Computed values

PBE+D3(BJ) predicts that TlGaSSe [R3m] has a formation energy of -0.3 eV atom⁻¹.
PBE predicts that OII-HfO2 ((010) in-plane biaxial strain of -1%) has a strain energy of 3.238 meV per atom and a mean in-plane normal stress in the tension-positive convention of -4.922 GPa.
MACE-MPA-0 (machine-learned potential) predicts that GaYO3 [R-3c] has a formation energy of -2.8 eV atom⁻¹.
LDA gives Li2TaNbO6 [R3] (+3.6% uniaxial strain along [0001], other dimensions held) a directionally averaged hole effective mass (harmonic mean) of 1.978 m0, a strain energy of 10.85 meV per atom and a tension-positive uniaxial stress of 9.236 GPa.
LDA predicts that ordered Hf0.5Zr0.25Ti0.25O2 [Pmm2] (remark: doubtful: it includes the strain energy of another functional's geometry) has a formation energy of -3.7 eV atom⁻¹.
PBEsol gives ordered Rb0.5Li0.5Ta0.5Nb0.5O3 [R3m] a V/N of 13 Å3/atom.
PBE predicts that a two-dimensional crystal of HfSeTe (isotropic in-plane strain of +1.2%) (remark: without LO-TO splitting) has a highest Γ-point phonon frequency of 198 1/cm.
PBEsol gives rock-salt InN [Fm-3m] (remark: doubtful) a N(E) within ~0.2 eV of EF of 0.016 states/eV per atom.
HSE06 gives wurtzite InSb (remark: doubtful: the result may have an error that comes from the set-up or the analysis) a calculated minimum direct band gap of 0.482 eV. When InSb (zinc blende, F-43m) is measured, the band gap is 0.23 eV (literature experimental data extrapolated to 0 K).
optB86b-vdW predicts that Ag2Nb2O3Se3 [R3] has a N(E) within ~0.2 eV of EF of 0.529 states/eV per atom.
PBEsol predicts that LiNbO3 [C2/m] (-0.8% uniaxial strain along [100]) has a me* of 1.33 m0.
MACE-MPA-0 (machine-learned potential) predicts that cubic perovskite SrNbO3 [Pm-3m] ((001) in-plane biaxial strain of -0.75%) has a strain energy of 1.837 meV per atom and a mean in-plane normal stress in the tension-positive convention of -2.958 GPa.